compound, symmetry, case, theory, average volume per atom [Å^3/atom], observed
TiNbAl2, "Pmmm, #47", 3 GPa, SevenNet-l3i5 (machine-learned potential), 16.2, -
HgZnTe2, "P-4m2, #115", -3% [001] uniaxial strain, GGA-PBE, 32.5, -
hcp Cd, -, 6 GPa, r²SCAN, 19.9, Cd (P63/mmc) at ambient pressure: volume = 21.59 Å³/atom (diffraction)
cubic BaZrO3, -, 6 GPa, SevenNet-0 (machine-learned potential), 14.9, BaZrO3 (Pm-3m) at ambient pressure: volume = 14.73 Å³/atom (diffraction)
FeB-type YNi, -, -, PET-OMat-S (machine-learned potential), 20.2, volume = 20.34 Å³/atom (diffraction)
NbNiSi, "P4_222, #93", -, SevenNet-0 (machine-learned potential), 15.6, -
A15 Ti3Pt, -, -, GGA-PBE, 16.0, volume = 15.91 Å³/atom (diffraction)
K2RbBiBr6, Fm-3m, -, PET-MAD-S 1.6 (machine-learned potential), 43.5, -
BaPbSr2Hf4O12, "I4/mmm, #139", +0.5% (001) biaxial strain, r²SCAN, 14.1, -
In6P5As, Pm, +3% biaxial strain in the (001) plane, GFN1-xTB (tight binding), 27.8, -
MnFe2PtNi8, Pmm2, -, PET-OMat-S (machine-learned potential), 11.6, -
Ge2ZrSiO6, "Amm2, #38", -, GGA-PBE, 13.2, -
ZnGePAs, "I2_12_12_1, #24", -1% [010] uniaxial strain, GGA-PBE, 21.9, -
Mo2SSe2Te, P3m1, -, MACE-MPA-0+D3(BJ) (machine-learned potential), 20.5, -
SrNi2Ge2O8, "P-3c1, #165", -, PBE+U, 15.6, -
HfV4C3, P63/mmc, at 5 GPa, GGA-PBEsol, 10.7, -
B2 ScCd, -, -, r²SCAN, 21.9, -
AsPSe3, "C2/m, #12", -, r2SCAN+rVV10, 23.3, -
Sn2Cd2Se3Te, "P4/mmm, #123", -, r²SCAN, 26.4, -
CdHgTe2, P3m1, at 4 GPa, Stillinger-Weber (force field), 31.2, -
In3GaN4, "P-43m, #215", -, PET-OMat-S+D3(BJ) (machine-learned potential), 14.6, -
stannite-type Cu2ZnSnSe4, -, +1.5% (100) biaxial strain, GGA-PBEsol, 22.9, unstrained Cu2ZnSnSe4 (I-42m): volume = 22.93 Å³/atom (diffraction)
Ag2InAl3, "Fmm2, #42", -, MACE-MPA-0 (machine-learned potential), 19.2, -
InN, -, +0.5% (0001) biaxial strain, MACE-MPA-0 (machine-learned potential), 16.3, unstrained InN (P63mc): volume = 15.39 Å³/atom (diffraction)